elpasolite Rb2KNiF6: calculated and measured properties

### Lattice constant a
| source | value | notes |
|---|---|---|
| r2SCAN | 8.715 Å | calculated |
| measured | 8.73 Å | powder |